First-principles data

Rb$_{2}$H$_{2}$S [C2/c, #15]
functional: r2SCAN meta-GGA
remark: doubtful
hole mass (harmonic mean over directions): 3.178 m_e

Li$_{2}$SnGeSe$_{4}$ [Cm, #8]
functional: mBJ
electron effective mass: 0.51 m_e

ZrTiO$_{4}$ [C2, #5], +3% biaxial strain in the (001) plane, other dimensions held
functional: HSE06 hybrid DFT
calculated band gap: 4.45 eV
experimental value: unstrained ZrTiO4 (alloy, Pbcn): band gap 3.65 eV (diffuse reflectance at room temperature)

MgBi$_{2}$HfO$_{6}$ [R3, #146], +1.5% shear strain between [11-20] and [0001]
functional: HSE06 hybrid DFT
lowest optical phonon at the zone centre (negative if imaginary): 70.45 cm⁻¹

BaCa3Sn2Bi2 [Fmmm]
functional: r2SCAN+SOC
density of states within about 0.4 eV of the Fermi level: 0.444 states/eV per atom

TaIr3Al2 [P4/mmm]
functional: optPBE-vdW
density of states within about 0.2 eV of the Fermi level: 0.274 states/eV per atom

akimotoite (MgSiO$_{3}$) [R$\bar{3}$, #148], +1.5% uniaxial strain along [1-100]
functional: mBJ
calculated band gap: 7.98 eV
experimental value: unstrained MgSiO3 (enstatite, Pbca): band gap 8.8 eV (300 K, normal-incidence specular reflectance)

K$_{2}$Ag$_{2}$ThS$_{4}$ [C2/m, #12]
functional: PET-OMat-S (machine-learned potential)
volume: 25.7 Å³/atom

Sc2CSb [P63/mmc]
functional: r2SCAN meta-GGA
volume: 18.0 Å³/atom

Sr$_{2}$MgCu [P4mm, #99]
functional: GGA-PBEsol
elastic Debye temperature: 210.5 K

MgCu2GeTe2Se2 [Fmm2]
functional: r2SCAN meta-GGA
volume: 25.4 Å³/atom

ScCoRhSi$_{2}$ [I$\bar{4}$m2, #119]
functional: SevenNet-l3i5 (machine-learned potential)
volume: 14.8 Å³/atom

Li$_{3}$Ga [Fm$\bar{3}$m, #225], -2.4% biaxial strain in the (110) plane
functional: MS2
density of states within about 0.2 eV of the Fermi level: 0.379 states/eV per atom
mean Fermi velocity: 8.315 10⁵ m/s
energy relative to the unstrained cell: 4.749 meV/atom
mean in-plane stress, positive in tension: -2.006 GPa

La$_{2}$PtCu [Amm2, #38], -3.6% biaxial strain in the (100) plane, other dimensions held
functional: GGA-PBEsol
remark: without LO-TO splitting
highest zone-center phonon: 157 cm-1

HgSnSe [Cmme, #67], +2% biaxial strain in the (001) plane
functional: r2SCAN+rVV10
longest distance from Hg to its first shell of neighbours: 3.500 Å
strain normal to the (001) plane: -0.546 %

BaGaAs [P3m1, #156]
functional: DFT-LDA
elastic constant C44: 41.56 GPa
Poisson's ratio (Hill average): 0.276
longitudinal speed of sound in a polycrystal: 3.717 km/s
transverse speed of sound in a polycrystal: 2.067 km/s
elastic Debye temperature: 228.9 K

Si$_{3}$C [C2/m, #12], +1.5% biaxial strain in the (001) plane, other dimensions held
functional: GGA-PBEsol
mean distance to the nearest neighbour: 1.980 Å
shortest distance from Si to its first shell of neighbours: 2.009 Å

NiCoO2 [R-3m], on the lattice of PtCoO2
functional: GGA-PBEsol
density of states within about 0.2 eV of the Fermi level: 0.917 states/eV per atom
mean Fermi velocity: 1.507 10⁵ m/s
spin polarisation near the Fermi level: -10.45 %
largest spin moment on one atom: 0.552 μB

Sr$_{2}$IrRuFe$_{2}$Sn$_{4}$ [C222, #21]
functional: r2SCAN meta-GGA
remark: doubtful
lowest optical phonon at the zone centre (negative if imaginary): -65.55 cm⁻¹

L12 TiPd3 [Pm-3m], -1% biaxial strain in the (001) plane
functional: rVV10
density of states within about 0.2 eV of the Fermi level: 0.699 states/eV per atom
mean Fermi velocity: 1.872 10⁵ m/s
energy relative to the unstrained cell: 2.796 meV/atom
mean in-plane stress, positive in tension: -2.596 GPa

ZrAg2In [F-43m]
functional: PET-OMAD-S (machine-learned potential)
formation energy: -0.12 eV/atom

HfSi [Fm-3m]
functional: TM
volume: 18.6 Å³/atom
experimental value: HfSi (Pnma): volume 16.97 Å³/atom (diffraction)

BeZnGeSiAs4 [I-4]
functional: HSE06 hybrid DFT
calculated band gap: 1.35 eV

Ti$_{2}$TaCu$_{3}$ [P2/m, #10]
functional: DFT-LDA
remark: doubtful: it includes the strain energy of another functional's geometry
formation energy: -0.01 eV/atom